DFT results

Formula	Space group	Theory	Debye temperature θD [K]	experimental value
galena (PbS)	-	PBE0	234	Debye temperature = 227 K (200 K, calorimetric)
orthorhombic YNiC₂	Amm2, #38	HSEsol	633	YNiC2 (Cm): Debye temperature = 582 K (calorimetric, relaxation calorimetry)
face-centered cubic Ir	-	r²SCAN0	482	Debye temperature = 430 K (fcc)
spinel CdCr₂Se₄	-	HSEsol	273	Debye temperature = 360 K (spinel, 90 K)